Computed values

- Mg₂GePbP₄ [I4̄, tetragonal]: MS1 average volume per atom 24.3 Å³/atom
- Sr₂ScBiO₆ [P2₁/c, monoclinic]: PBEsol average volume per atom 13.7 Å³/atom
- rock-salt ScS [Fm-3m]: MS-PBEl average volume per atom 18.0 Å³/atom; vs measured: volume 17.23 Å³/atom (diffraction)
- Mg₃TiCo₃Rh [I2₁2₁2₁, orthorhombic]: PBEsol average volume per atom 13.3 Å³/atom
- NiHfAs₂ [Pnma, orthorhombic]: PBEsol average volume per atom 16.1 Å³/atom
- Rb₂CaZn₂Se₂S₂ [Cm, monoclinic]: PBEsol average volume per atom 25.8 Å³/atom
- HfIrCoAl [I4̄m2, tetragonal]: HSE06 average volume per atom 15.0 Å³/atom
- Y5Ag [P4/mmm]: LDA average volume per atom 27.2 Å³/atom
- Ge3Si [I-42d]: r²SCAN+D3(BJ) average volume per atom 21.8 Å³/atom
- Cd₂ZnS₃ [Pmn2₁, orthorhombic]: PET-OMat-S (machine-learned potential) average volume per atom 24.0 Å³/atom
- HfTiNb₂Co₂Si₄ [Cm, monoclinic]: r²SCAN+rVV10 average volume per atom 14.2 Å³/atom
- chromium selenide bromide [P3m1, trigonal]: LDA average volume per atom 21.2 Å³/atom
- Ta₄MnSi [P4/mcc, tetragonal]: r2SCAN average volume per atom 16.1 Å³/atom
- RhNi₃Ag₂ [P1, triclinic]: PBEsol average volume per atom 13.1 Å³/atom
- CaPtSn [P6̄2m, hexagonal]: PET-OMat-S (machine-learned potential) average volume per atom 22.6 Å³/atom
- HgBa2CuO4 [P4/mmm]: PBEsol average volume per atom 17.8 Å³/atom